First-principles data

## MgHfZnGa [Pmmm], +0.75% biaxial strain in the (010) plane
hybrid DFT (HSE06) results
volume: 18 Å^3/atom

## orthorhombic CoPt3O6 [Cmmm, No. 65], at 4 GPa
MS1 results
remark: not the ground state
maximum atom-resolved spin moment: 2.706 μB

## tetragonal TaAu [P4/nmm, No. 129], on the lattice of TaPt
DFT (PBEsol) results
remark: without LO-TO splitting
maximum zone-center phonon frequency (no LO-TO splitting): 161 cm⁻¹

## ScB3N4 [Pm]
DFT (LDA) results
calculated energy gap: 0.5 eV

## tetragonal Ni2PdIn [P4/mmm, No. 123]
HSE12s results
DOS near E_F (about ±0.2 eV): 0.321 states/eV per atom
spin polarisation in the vicinity of the Fermi level: -2.55 %
maximum atom-resolved spin moment: 0.990 μB

## orthorhombic Al3BP3As [Pmm2, No. 25], -0.5% biaxial strain in the (001) plane
ωB97X results
calculated direct gap E_g,dir: 6.137 eV

## Ca2LaTaO6 [R-3]
MS0 results
hole eff. mass (directional harmonic avg.): 3.063 m_e

## RbLaS2 [R3m]
DFT (r2SCAN) results
volume: 31 Å^3/atom
experiment: RbLaS2 (R-3m): volume = 30.54 Å³/atom (293 K, diffraction)